First-principles data

We ran r2SCAN+D3(BJ) on VNO2F6 [Cmmm] and found that its calculated minimum direct band gap is 3.576 eV.

When MgSiN2 [Cm] is calculated with LDA, the calculated minimum direct band gap is 2.395 eV. Measurements on MgSiN2 (Pna21) find a smallest direct gap of 6.35 eV (film, optical transmittance).

We ran DD-r2SCANH on Bi4O7 [P-1] (biaxial ε_∥ = -1.5%, (100) plane) and found that its calculated minimum direct band gap is 2.726 eV. As measured, unstrained Bi4O7 (P-1) has a band gap of 1.82 eV (powder, UV-vis diffuse reflectance).

We ran rSCAN on CdInGaTe2S2 [P1] and found that its calculated minimum direct band gap is 1.468 eV.

We ran GW (G₀W₀@HSE06) on K2LiSb [F-43m] and found that its calculated minimum direct band gap is 2.135 eV.

We ran PBEsol on Al3P2N [I-4m2] and found that its calculated minimum direct band gap is 0.805 eV.

When ScBr2I [Cmcm] is calculated with OFR2, the calculated minimum direct band gap is 1.629 eV.

We ran HSE03+SOC on Sr2Lu2Cu2Se3S3 [Cm] (uniaxial [010] strain of +1.5%) and found that its calculated minimum direct band gap is 2.104 eV.

We ran HSE06 on PbNb2O6 [C2/m] (biaxial ε_∥ = +1.5%, (001) plane) and found that its calculated minimum direct band gap is 4.129 eV, its ΔE vs. the undeformed cell is 4.144 meV/atom and its average in-plane stress (tensile positive) is 2.959 GPa.

When HfZrSnS6 [P312] (in the unit cell of HfZrSnSe6) is calculated with HSE12s, the calculated minimum direct band gap is 1.618 eV.

We ran PBEsol on LiBeP [P4/nmm] (-0.75% uniaxial strain along [001]) and found that its calculated minimum direct band gap is 1.524 eV.

When gahnite (ZnAl2O4) (-2.25% [111] uniaxial strain, lateral dimensions fixed) is calculated with HSE06, the calculated minimum direct band gap is 6.052 eV.

We ran HSE06 on HfZrO4 [Cmmm] (biaxial ε_∥ = +1%, (100) plane) and found that its calculated minimum direct band gap is 5.154 eV.

When CuAgZnGeS4 [I-4] (+1.12% [110]/[001] shear strain) is calculated with HSE06, the calculated minimum direct band gap is 1.607 eV, the ΔE vs. the undeformed cell is 0.293 meV/atom and the shear stress τ is 0.409 GPa.

When TlNaS [P4/nmm] is calculated with rSCAN, the calculated minimum direct band gap is 1.607 eV.

We ran r2SCANh on alpha-V2O5 [Pmmn] (-3% biaxial strain in the (100) plane) and found that its calculated minimum direct band gap is 3.203 eV. In the lab, unstrained V2O5 (Pmmn) shows a smallest direct gap of 2.3 eV (powder, diffuse reflectance).

We ran HSE06+D3(BJ) on InGa2Te2Se [Cm] (+3% biaxial strain in (001), no Poisson relaxation) and found that its calculated minimum direct band gap is 1.631 eV.

When InGa2AlSb4 [P-42m] (-1% biaxial strain in the (001) plane) is calculated with GW (G₀W₀@r2SCAN), the calculated minimum direct band gap is 0.924 eV.

We ran DD-r2SCANH on wurtzite AlSb (biaxial ε_∥ = -0.75%, (0001) plane) and found that its calculated minimum direct band gap is 1.859 eV. When unstrained AlSb (F-43m) is measured, the smallest direct gap is 2.22 eV (300 K).

We ran optB88-vdW on KCuH2 [C2/m] (uniaxial [001] strain of +3%) and found that its calculated minimum direct band gap is 1.589 eV.

We ran GW (G₀W₀@r2SCAN) on PbSb2O6 [C2/m] and found that its calculated minimum direct band gap is 4.294 eV.

We ran LDA on lithium niobate-type ZnGeO3 (+3.6% [1-100]/[11-20] shear strain) and found that its calculated minimum direct band gap is 1.777 eV.

We ran HSE06 on TiPt2O6 [P-31m] (in the unit cell of HfPt2O6) and found that its calculated minimum direct band gap is 2.257 eV.

When BaZrSe3 [Cmmm] is calculated with DSH, the calculated minimum direct band gap is 1.047 eV.